Mo7Ta [Cmmm, #65] was studied in r²SCAN, where its mean atomic volume equals 15.9 Å3/atom. GePdV6 [Pm-3, #200] was studied in r²SCAN, where its mean atomic volume equals 13.7 Å3/atom. Within r²SCAN, Al2NpPd5 [I4/mmm, #139] is found to have a mean atomic volume of 16.1 Å3/atom. NbV3Sn2C2 [P3m1] was studied in r²SCAN, where its mean atomic volume equals 14.1 Å3/atom. Within r²SCAN, CaHfIr2Nb [I-4m2, #119] is found to have a mean atomic volume of 21.2 Å3/atom. La5Zn [C2/m, #12] was studied in r²SCAN, where its mean atomic volume equals 34.4 Å3/atom. Ag2In5Sr [Immm, #71] was studied in r²SCAN, where its mean atomic volume equals 25.1 Å3/atom. Within r²SCAN, CoIr2Nb [Amm2, #38] is found to have a mean atomic volume of 14.2 Å3/atom. Within r2SCAN+rVV10, CH5O3P [P21/c, #14] is found to have a mean atomic volume of 9.2 Å3/atom. Within r²SCAN, Hf3Sb3Ti2 [P63/mcm, #193] is found to have a mean atomic volume of 20.2 Å3/atom. Within r²SCAN, Ag2AlBaGa [Imm2, #44] is found to have a mean atomic volume of 23.6 Å3/atom. Within r²SCAN, ZrRh2IrB [P4/mmm] is found to have a mean atomic volume of 14.0 Å3/atom. Within r²SCAN, CaMgNi [Pnma] is found to have a mean atomic volume of 21.0 Å3/atom. Within r²SCAN, FePd14Zn [Amm2, #38] is found to have a mean atomic volume of 14.7 Å3/atom. NaBaCdAs2 [C2/m] was studied in r2SCAN+rVV10, where its mean atomic volume equals 27.6 Å3/atom. Within r²SCAN, BaCu7K3S6 [C2/m, #12] is found to have a mean atomic volume of 21.3 Å3/atom. Measurements on it find a volume of 21.34 Å³/atom (100 K, diffraction). Within r2SCAN+U, F6LiMnTl2 [I4/mmm, #139] is found to have a mean atomic volume of 14.1 Å3/atom. Al4Li9Sn5 [P-3m1, #164] was studied in r²SCAN, where its mean atomic volume equals 19.3 Å3/atom. Within r²SCAN, FeGeMg [P4/nmm, #129] is found to have a mean atomic volume of 16.0 Å3/atom. Al2HfTi [P4/mmm, #123] was studied in r²SCAN, where its mean atomic volume equals 17.4 Å3/atom. Ge2Ir2Th [P4/nmm, #129] was studied in r²SCAN, where its mean atomic volume equals 18.4 Å3/atom. Au2Ca4N [I4/mmm, #139] was studied in r²SCAN, where its mean atomic volume equals 24.1 Å3/atom. Within r²SCAN, Au4LaZn6 [P-6m2, #187] is found to have a mean atomic volume of 18.0 Å3/atom. Within r²SCAN, CeN6Np2Sr3 [C2/m, #12] is found to have a mean atomic volume of 16.9 Å3/atom.